{"compound": "scheelite-type strontium molybdate", "space_group": "I4_1/a, no. 88", "method": "DFT (PBE)", "volume [Å³/atom]": 15.2, "expt.": "volume 14.64 Å³/atom (298 K, diffraction)"}
{"compound": "GeSb2Se2Te2", "system": "sheet, +0.75% uniaxial strain along a shortest lattice vector", "method": "LAK", "remark": "doubtful", "electron affinity [eV]": 4.93}